Formula  Symmetry  Case  measured  Method  Remark  Result
Zn2Li3SbO6  C2/m  -  -  HSE06  -  calculated VBM–CBM gap 4.55 eV
CaHgO2  P63/mmc  -  -  r2SCAN+rVV10  -  atomic volume 17.0 Å^3/atom
cesium palladium phosphide Cs2Pd3P2  P-3m1  -  -  r2SCAN+rVV10  -  calculated VBM–CBM gap 0.00 eV
Li3TaO4  I-43m  -  Li3TaO4 (alloy, Fm-3m): smallest direct gap = 4.95 eV (diffuse reflectance)  G0W0@r2SCAN  -  minimum direct G0W0 band gap (r2SCAN starting point) 7.15 eV; difference between the direct and fundamental band gaps (G0W0 from r2SCAN) 0.00 eV
SrBeO2  I-42d  -  -  HSE06  -  calculated VBM–CBM gap 6.40 eV
Ba2NiSi3  P-62m  (10-10) surface, no spin  -  r²SCAN  -  WF 3.09 eV
Ba2CaO6  C2/c  -  -  r2SCAN+rVV10  -  calculated lowest direct bandgap 2.70 eV
Cd(IO3)2 (cadmium(II) iodate)  Fdd2  -  Cd(IO3)2 (phase not stated): density = 6.48 g/cm³ (298 K)  r2SCAN+rVV10  -  ρ 5.78 g cm⁻³; ΔE vs. competing phases 57 meV atom⁻¹; cohesion energy 2.97 eV atom⁻¹
CaIF  P4/nmm  -  -  DD-r2SCANH with spin-orbit coupling  -  calculated VBM–CBM gap 6.32 eV
surface with H2N–Si(NH)–Si–PH2 dimers  -  -  -  PBE  -  strain and steric energy penalty 0.98 eV per dimer; ionisation energy 3.90 eV
Pt13Cu2Zn5  P4/mmm  -  -  r²SCAN  -  atomic volume 14.4 Å^3/atom
OsSi (osmium monosilicide)  Pm-3m  (100) surface plane  -  PBE  -  surface formation energy 1.91 J/m^2
InSe: monolayer InSe with 1 Au and 2 O added, and 1 Se removed, structure b30d55  -  -  -  r²SCAN  -  energy difference ΔE with respect to the starting configuration -3.56 eV
CrTeBr  Pmmn  -  -  r2SCAN+rVV10  -  atomic volume 26.4 Å^3/atom
Cs2Na3GdO4  Ibam  -  -  r²SCAN  -  enthalpy of formation -1.83 eV atom⁻¹
Y2O2(SO4) (yttrium oxysulphate)  C2/c  -  -  HSE06  -  calculated VBM–CBM gap 6.97 eV
SnGeS2  Pmc21  (010) surface plane  -  r2SCAN+rVV10  -  depth of the valence band maximum below the vacuum level in semilocal DFT 4.65 eV; electron affinity (semilocal DFT) 3.64 eV
intermetallic Ti2IrCuSn2  I-42d  (101) surface plane  -  r²SCAN  -  surface formation energy 1.82 J/m^2
NiSi2 (nickel disilicide)  Pnnm  -  NiSi2 (Fm-3m): density = 4.93 g/cm³  r²SCAN  -  ρ 4.72 g cm⁻³; ΔE vs. competing phases 193 meV atom⁻¹; cohesion energy 4.82 eV atom⁻¹; DOS at the Fermi level 0.28 per eV per atom
intermetallic SmPdAu2  Pmmn  -  -  r²SCAN  -  enthalpy of formation -0.79 eV atom⁻¹
HF with added CF₃CO₂H (15000 Pa, 150 °C)  -  -  -  PySCF (B3LYP, small basis)  the pressure is the additive's, beside 1,000 Pa of HF  E_saddle (helper, nitride) -0.44 eV; share of the nitride etch rate (ER) from the helper molecule 1; TS energy of the additive-assisted pathway on oxide 0.11 eV; base-10 logarithm of the etch rate of the nitride in nm/min -0.10; log₁₀(selectivity for nitride) 5.85
thorium silicide Th3Si2  P4/mbm  -  volume = 25.50 Å³/atom (diffraction)  PBE  -  atomic volume 25.6 Å^3/atom
SnSiS3  Pna21  -  -  r2SCAN+rVV10  -  magnetic moment 0.00 μB/atom
palladium platinum silicide PdPtSi  C2/m  (001) surface plane  -  PET-MAD, on a structure that it relaxed and DFT didn't  -  adsorption energy of atomic oxygen with the structure optimized and evaluated by a machine-learning potential 0.50 eV; adsorption energy E_ads of CO (structure optimized and energy computed with a machine-learning interatomic potential) -1.01 eV; MLP-predicted E_ad of O minus that of CO on the MLP-relaxed structure 1.51 eV